## ZnSiTe₃ (R3m), two-dimensional (2D) nanosheet, N = 2 layers
WC results
electronic density of states near the Fermi level (within about 0.2 eV): 0.418 states/eV per atom

## In2PAs (R3m), Pb substituting for In (next to 3 As and 1 P), under +3% of biaxial strain in the (0001) plane ({111} on the underlying cubic axes), 1 in 14
PET-MAD-S 1.6 (machine-learned potential) results
substitutional energy: 1.03 eV

## α-PbO2-type GeO₂, (001) face, film thickness 4.8 Å
DFT-PBEsol results
ionization potential: 8.31 eV

## rhombohedral YOF (R-3m), (0001) face, film thickness 18.8 Å
PET-OMAD-S (machine-learned potential) results
E_surf: 1.12 J/m2

## lanthanum iron germanide (LaFe₂Ge₂) (I4/mmm), (101) face, film thickness 3.8 Å
DFT-PBEsol results
remark: doubtful
E_surf: 1.74 J/m2

## anti-CdCl2-type Y₂C, (11-20) face, film thickness 8.9 Å
DFT-r2SCAN results
electronic density of states near the Fermi level (within about 0.2 eV): 0.958 states/eV per atom

## CuAsS, thin film exposing the (001) face, t ≈ 11 Å, outermost As atoms replaced with Bi
DFT-PBEsol results
electronic density of states near the Fermi level (within about 0.2 eV): 0.387 states/eV per atom

## β-Ga2Se3 (Cc), (010) surface, 5.8 Å film
DFT-PBEsol results
E_vac − E_CBM: 4.15 eV

## TiSn2SSe5 (Cm), Sb substituting for Sn (next to 1 S and 5 Se), 1 in 6
PBE+D3(BJ) results
electronic density of states near the Fermi level (within about 0.4 eV): 0.279 states/eV per atom

## palladium nickel germanide (PdNiGe₂) (P2₁/m), (010) face, film thickness 7.0 Å
rev-vdW-DF2 results
vacuum work function: 4.69 eV

## tantalum niobium germanide (Ta₂NbGe₆) (C222), (001) face, film thickness 20.3 Å
PET-OMAD-S (machine-learned potential) results
E_surf: 1.75 J/m2

## W-Cr compound W₂Cr₅ (C2/m), (110) face, film thickness 8.0 Å
DFT-PBEsol results
remark: doubtful
E_surf: 3.70 J/m2

## GeSSe (P2₁/m), two-dimensional (2D) nanosheet, 1-layer slab
PBE+D3(BJ) results
energy of cleavage: 0.36 J/m2

## sodium aluminum germanide (NaAlGe) (P4/nmm), neutral antisite Ge on the Al sublattice (GeAl), 24 atoms per supercell, pure elements as reference
DFT-PBE results
energy of formation: 0.63 eV

## InGa2Sb3 (Cm), (010) surface, 13.5 Å film
DFT-r2SCAN results
E_vac − E_CBM: 3.96 eV

## vacancy-ordered double perovskite Cs2TeCl6 (Fm-3m), (111) surface, 12.1 Å film
SevenNet-l3i5 (machine-learned potential) results
E_surf: 0.03 J/m2

## B2 KI, (110) face, film thickness 9.2 Å
PBE+D4 results
E_vac − E_CBM: 2.01 eV
lab value: KI (Fm-3m): electron affinity 1.2 eV

## Ti₄CN (Cmmm), (100) face, film thickness 10.6 Å
DFT-PBEsol results
electronic density of states near the Fermi level (within about 0.2 eV): 0.855 states/eV per atom

## molybdite (MoO₃), two-dimensional (2D) nanosheet, N = 2 layers
HSE06@PBE results
calculated min. direct gap: 4.175 eV
lab value: MoO3 (orthorhombic alpha-MoO3, Pnma): smallest direct gap 3.2 eV (nanostructure, diffuse reflectance spectroscopy)

## FeB-type TiSi, (010) face, film thickness 3.6 Å
DFT-PBEsol results
electronic density of states near the Fermi level (within about 0.2 eV): 0.887 states/eV per atom

## PtPdRu₂Ni₂Si₃ (Amm2)
MACE-MPA-0 (machine-learned potential) results
shear sound speed (polycrystalline): 2.700 km s⁻¹
Debye temperature (elastic): 384.6 K

## KHgSb (P-6m2)
DFT-PBE results
lattice parameter a: 4.879 angstrom
unit cell dimension c: 5.397 angstrom

## GeSb2Se4 (R-3m), (11-20) surface, 9.7 Å film
DFT-r2SCAN results
remark: doubtful: it includes the strain energy of another functional's geometry
E_surf: -0.15 J/m2

## indium gallium oxide (In₃GaO₆) (R3), neutral antisite Ga on the In sublattice (GaIn) (site 1 of 3), 40-atom simulation cell
HSE03 results
calculated largest gap near EF: 2.707 eV
calculated HOMO-LUMO gap: 2.707 eV